At the Boltzmann equation in the hybrid HSE06 level, triclinic iron aluminum silicide Fe$_3$Al$_2$Si$_3$ (P$\bar{1}$) shows a HSE06 BTE fraction of phonon thermal conductivity arising from intermode tunneling at 300 K of 2.93 %, a lattice thermal conductivity anisotropy ratio κ$_{max}$/κ$_{min}$ at 300 K (BTE, HSE06) of 1.24, a κ$_L$ along the lowest-κ direction at 300 K (HSE06, BTE) of 12.14 W/m-K, a mean relative phonon linewidth at 300 K (BTE, HSE06) of 0.63 % and a κ$_l$,avg (HSE06, T = 300 K) of 13.86 W/m-K.

According to Boltzmann equation in the hybrid HSE06, rhombohedral S$_3$SeZn$_4$ (R3m) has a HSE06 BTE fraction of phonon thermal conductivity arising from intermode tunneling at 300 K of 2.00 %, a lattice thermal conductivity anisotropy ratio κ$_{max}$/κ$_{min}$ at 300 K (BTE, HSE06) of 1.13, a smallest principal value of the lattice thermal conductivity tensor at 300 K (HSE06) of 16.8 W/m-K, a mean relative phonon linewidth at 300 K (BTE, HSE06) of 1.70 % and a HSE06-BTE ⟨κ$_l$⟩ at 300 K of 18.28 W/m-K.

At the Boltzmann equation in the hybrid HSE06 level, monoclinic lutetium pyrosilicate (C2/m) shows a HSE06 BTE fraction of phonon thermal conductivity arising from intermode tunneling at 300 K of 2.12 %, a lattice thermal conductivity anisotropy ratio κ$_{max}$/κ$_{min}$ at 300 K (BTE, HSE06) of 1.51, a smallest principal value of the lattice thermal conductivity tensor at 300 K (HSE06) of 7.80 W/m-K, a mean relative phonon linewidth at 300 K (BTE, HSE06) of 1.56 % and a HSE06-BTE ⟨κ$_l$⟩ at 300 K of 9.88 W/m-K. In the lab, it shows a thermal conductivity of 4.4 W/(m K) (295 K).

According to Boltzmann equation in the hybrid HSE06, LaSeS (P21/c) has a HSE06 BTE fraction of phonon thermal conductivity arising from intermode tunneling at 300 K of 7.65 % and a mean relative phonon linewidth at 300 K (BTE, HSE06) of 1.97 %.